crystal  space group  case  experiment  functional  remark  E_f [eV/atom]
rhombohedral FeAu  R-3m, #166  ferromagnetic  -  OFR2  -  0.27
Ge3PbC4  Pm  -  -  HSE06  doubtful: it includes the strain energy of another functional's geometry  0.99
rhombohedral CdMg3Se2Te2  R3m, #160  -  -  MACE-MPA-0 (machine-learned potential)  -  -0.92
cubic Tl2LiAlH6  Fm-3m, #225  -  -  r2SCAN  -  0.01
Hf2CN4  P-3m1  -  -  SCAN+rVV10  -  -1.40
LaZnSi2  P21/m  -  -  PBEsol  -  -0.54
orthorhombic ordered Ir2Si0.5Ge0.5  Pmn21, #31  -  -  r2SCAN  -  -0.29
monoclinic KBi2NbO6  C2/m, #12  -  -  PBEsol  -  -1.94
cubic CsMnCl3  Pm-3m, #221  -  CsMnCl3 (CsMnCl3-I, rhombohedral, R-3m): formation enthalpy = -228.8 kcal/mol (298 K, solution calorimetry)  PBEsol  -  -1.51
hexagonal TaPt5  P-62m, #189  -  -  PBEsol  -  -0.48
monoclinic CdMnS2  Cm, #8  -  -  MACE-MPA-0+D3(BJ) (machine-learned potential)  -  -0.67
tetragonal TiNi2Ga  P4/mmm, #123  -  TiNi2Ga (Fm-3m): formation enthalpy = -170 kJ/mol (298 K, direct reaction calorimetry)  RPA@r²SCAN  -  -0.42
BiInS3  Cmc21  -  -  r²SCAN+D3(BJ)  -  -0.62
orthorhombic MoCu3S4  Ima2, #46  -  -  PBEsol  -  -0.27
tetragonal Ca4SbS2Cl  I4/mmm, #139  -  -  r2SCAN  -  -2.04
monoclinic ordered Ba0.5Sr0.5Sn2  P2/m, #10  -  -  MACE-MPA-0 (machine-learned potential)  doubtful: it relaxed to a cell whose proportions differ from the given one's by over 8%  -0.55
sodalite-type Sr4Al6O12S  -  -  -  LDA  doubtful: it includes the strain energy of another functional's geometry  -3.22
hexagonal Mg3Y3PtCuAl  P-6, #174  -  -  r2SCAN  -  -0.55
tetragonal TiCoAl2  P4/mmm, #123  -  -  MACE-MPA-0 (machine-learned potential)  -  -0.49
cubic Fe2CoSn  F-43m, #216  -  -  PET-OMat-S (machine-learned potential)  -  0.01
trigonal PbSi9C2  P3m1, #156  -  -  rev-vdW-DF2  -  0.70
monoclinic Ga2Al4Sb5As  Cm, #8  -  -  r2SCAN  -  -0.28
monoclinic Ba3Sr2CdO6  C2, #5  -  -  PBEsol  -  -2.41
orthorhombic LiGaSnSe4  Aem2, #39  -  -  TPSS  doubtful: it includes the strain energy of another functional's geometry  -0.65